Computed values

At the rigid-ion Morse (force field) level, Zn2Ca3O5 [No. 166] shows a compression modulus of 135 GPa.
According to PET-OMat-S (machine-learned potential), MgCd7Se8 [No. 156] has a compression modulus of 45 GPa.
At the PET-OMat-S (machine-learned potential) level, delafossite InCuO2 [No. 166] shows a compression modulus of 118 GPa.
At the PET-MAD-S 1.6 (machine-learned potential) level, B2 ZnPd [No. 221] shows a compression modulus of 133 GPa.
At the DFT (PBE) level, NbN [P63mc] shows a compression modulus of 226 GPa. As measured, NbN (hexagonal epsilon, P63/mmc) has a bulk modulus of 373 GPa (ceramic, 300 K, ultrasonic measurements).
According to PET-MAD-S 1.6 (machine-learned potential), Zr3HfSi2Ge2 [No. 6] has a compression modulus of 125 GPa.
According to revPBE, Li4Cl3Br [Cmmm] has a compression modulus of 26 GPa.
At the PET-OMAD-S (machine-learned potential) level, Al3Ga3NP5 [No. 25] shows a compression modulus of 90 GPa.
According to DFT (PBEsol), L12 FeNi3 (lattice parameters set to Ni3Al values) has a compression modulus of 196 GPa.
At the PET-MAD-S 1.6 (machine-learned potential) level, NaAuTe4 [No. 13] (remark: doubtful: it relaxed to a cell whose proportions differ from the given one's by over 8%) shows a compression modulus of 17 GPa.
At the Stillinger-Weber (force field) level, Hg4SSeTe2 [No. 160] shows a compression modulus of 49 GPa.
According to DFT (PBE), AlGaAs2 [No. 31] has a compression modulus of 64 GPa.
At the SevenNet-l3i5+D3(BJ) (machine-learned potential) level, KH2PO3Te [No. 8] shows a compression modulus of 18 GPa.
According to MACE-MPA-0 (machine-learned potential), InGaN2 [P4/mmm] has a compression modulus of 184 GPa.
At the PET-OMAD-S (machine-learned potential) level, MoHfCP [No. 156] shows a compression modulus of 212 GPa.
At the PET-OMat-S (machine-learned potential) level, TlAgLi2 [No. 225] (lattice parameters set to Li2AgSn values) shows a compression modulus of 42 GPa.
According to MACE-MPA-0 (machine-learned potential), In2Sc2YN5 [No. 166] has a compression modulus of 158 GPa.
According to PET-OMAD-S (machine-learned potential), AgScSTe [No. 25] has a compression modulus of 53 GPa.
At the DFT (PBE) level, ReLiO4 [No. 227] shows a compression modulus of 34 GPa.
According to DFT (PBEsol), NiPd [No. 164] has a compression modulus of 207 GPa.
According to DFT (PBEsol), Pd6Ge2Si [No. 174] has a compression modulus of 179 GPa.
According to PET-OMAD-S (machine-learned potential), LiSbS2 [No. 166] has a compression modulus of 43 GPa.
According to DFT (PBE), In3N2As [No. 119] has a compression modulus of 86 GPa.
According to PET-MAD-S 1.6 (machine-learned potential), HgPbF3 [No. 161] has a compression modulus of 45 GPa.
According to PET-OMat-S (machine-learned potential), CuY [No. 221] has a compression modulus of 70 GPa. As measured, it has a bulk modulus of 70.1 GPa (single crystal, from measured single-crystal elastic constants).
According to SevenNet-l3i5 (machine-learned potential), KMo2AgC2 [P-6m2] has a compression modulus of 95 GPa.
According to GFN1-xTB (tight binding), AlP [P-6m2] has a compression modulus of 79 GPa. In the lab, AlP (F-43m) shows a bulk modulus of 95 GPa.
According to PET-MAD-S 1.6 (machine-learned potential), Zn2Mg2Se3Te [No. 8] has a compression modulus of 50 GPa.
At the DFT (r2SCAN) level, InGa3As4 [P3m1] shows a compression modulus of 67 GPa.
According to DFT (PBE), AlN [No. 225] has a compression modulus of 245 GPa. In experiments on it, the bulk modulus is 221 GPa (rocksalt).
At the PET-MAD-S 1.6 (machine-learned potential) level, NbTaC2 [No. 44] shows a compression modulus of 231 GPa.
At the DFT-LDA level, Cu [Fm-3m] shows a compression modulus of 203 GPa. In the lab, it shows a bulk modulus of 137 GPa.